formula & symmetry & experiment & functional & remark & formation energy per atom [eV per atom] \\
\hline
Zn4P2S & P4/mmm, no. 123 & - & PET-MAD-S 1.6 (machine-learned potential) & - & -0.06 \\
iron aluminum boride (FeAl2B6) & R-3m, no. 166 & - & MACE-MPA-0 (machine-learned potential) & - & 0.00 \\
platinum monogermanide (PtGe) & P63/mmc, no. 194 & PtGe (Pnma): formation enthalpy = -0.47 eV per atom (by direct synthesis calorimetry) & PBE & - & -0.43 \\
Pr3GaC & Pm-3m & - & PBE & - & -0.36 \\
Ga2S2Te & I41md, no. 109 & - & SevenNet-0 (machine-learned potential) & - & -0.59 \\
ReMnPt4Ga2 intermetallic & R-3m, no. 166 & - & WC & doubtful: it includes the strain energy of another functional's geometry & -0.13 \\
In5AlP2As4 & Pm & - & PET-MAD-S 1.6 (machine-learned potential) & - & -0.41 \\
PbSi4C5 & R3m, no. 160 & - & PBE & - & 0.25 \\